Calculated properties

AlIn in P4/mmm / revPBE (remark: doubtful: the cell and its end members may not have kept one structure) / mixing energy relative to Al and In in the Fm-3m structure 195.4 meV per atom
Sc2Ge2SeS4 in P3m1 / HSE06 / theoretical band-gap energy 1.41 eV
sellaite (MgF2), (001)-oriented surface, slab thickness = 7.5 Å / r²SCAN+D3(BJ) / theoretical E_g^dir 6.915 eV; vs experimental value: bulk MgF2 (P42/mnm): band gap 12.4 eV (reflectance)
Ta3NbC4 in P-6m2, O substituting for C (next to 5 Ta), 1 in 16 / MACE-MPA-0 (machine-learned potential) / substitution energy -2.09 eV
zinc-blende SnGe, (110)-oriented surface, 6.5-Å-thick slab passivated with hydrogen / PBE / surface formation energy with respect to the bulk and H2 molecules 0.424 J m-2
hexagonal Ni3Sn, neutral Ni vacancy, Ni-rich environment, 24 atoms per supercell / PET-OMat-S (machine-learned potential) / formation energy 0.84 eV
AlB2-type ScB2, (11-20)-oriented surface, slab thickness = 10.9 Å / LDA (remark: doubtful: it includes the strain energy of another functional's geometry) / specific surface energy 3.41 J m-2
InAlP2 in P3m1 / LDA / Γ-point frequency of the computational cell's topmost phonon branch 419.4 1/cm
Cd4Se2STe in Pm / Stillinger-Weber (force field) / v_t (polycrystal) 2.280 km s⁻¹ / θ_D^el 247.4 K
Hf3ZrO8 in Pmm2, neutral O vacancy (site 1 of 6), 48-atom cell, from the pure elements / PBEsol / formation energy 5.93 eV
WMoS2Te2 in P-6m2, neutral H interstitial, 24-atom cell / PBE / theoretical widest band gap in the vicinity of the Fermi level 0.389 eV / theoretical HOMO-LUMO gap 0.000 eV
zinc-blende HgSe, (110)-oriented surface, slab thickness = 4.4 Å / PET-MAD-S 1.6 (machine-learned potential) / specific surface energy 0.18 J m-2